Simulation summary

formula & space group & functional & shear modulus of elasticity [GPa] & tensile modulus [GPa] & experiment \\
\hline
WSeS & C2/m, no. 12 & r2SCAN+rVV10 & 39 & 95 & - \\
HgOS & P2₁, no. 4 & r2SCAN+rVV10 & 10 & 27 & - \\
CsIrGa₄Ge₂ & P4/mmm, no. 123 & r2SCAN+rVV10 & 18 & 46 & - \\
Na₂Yb₂Th₅ & P3̄m1, no. 164 & r2SCAN+rVV10 & 16 & 40 & - \\
Ba₂Sr₂CuAsS₃ & P6₃/mmc, no. 194 & r2SCAN meta-GGA & 33 & 81 & - \\
MnP-type FeAs & Pnma, no. 62 & r2SCAN meta-GGA & 87 & 200 & - \\
Ba3RuO6 & P21/c & r2SCAN+rVV10 & 20 & 57 & - \\
RbSnGeSiP₃ & Pnma, no. 62 & r2SCAN+rVV10 & 16 & 38 & - \\
Ba₁₇Hf₁₈N₃₆ & P4mm, no. 99 & r2SCAN meta-GGA & 41 & 109 & - \\
AgHgVO4 & Imma & r2SCAN meta-GGA & 18 & 50 & - \\
Cs₃Ga₂AlTe₆ & I4/mcm, no. 140 & r2SCAN+rVV10 & 12 & 31 & - \\
BaW₂O₆ & C2/m, no. 12 & r2SCAN+U & 32 & 87 & - \\
Ge₅O(AsO₄)₆ & R3̄, no. 148 & r2SCAN meta-GGA & 44 & 107 & - \\
MnNiAl₂ & R3̄m, no. 166 & r2SCAN meta-GGA & 63 & 162 & - \\
Al2VO4 & Pmma & r2SCAN+U & 119 & 298 & - \\
TaIr4Ge & C222 & r2SCAN meta-GGA & 133 & 346 & - \\
AgMg₃GaTe₅ & P2₁, no. 4 & r2SCAN+rVV10 & 14 & 37 & - \\
Ti₈CN₇ & Fm3̄m, no. 225 & r2SCAN meta-GGA & 205 & 498 & - \\
TlBiS₂ & P6₃/mmc, no. 194 & r2SCAN meta-GGA & 21 & 55 & - \\
K₃SnTe₃ & C2/m, no. 12 & r2SCAN+rVV10 & 8 & 22 & - \\
Zr7In3N2 & Cmmm & r2SCAN meta-GGA & 54 & 141 & - \\
Ra₂OsO₆ & P3̄m1, no. 164 & r2SCAN meta-GGA & 37 & 96 & - \\
Zr₃Si₄Se & I4̄m2, no. 119 & r2SCAN meta-GGA & 90 & 217 & - \\
ilmenite-type CaSnO₃ & - & r2SCAN meta-GGA & 61 & 160 & CaSnO3 (Pnma): shear modulus = 88 GPa (powder, ultrasonic interferometry) \\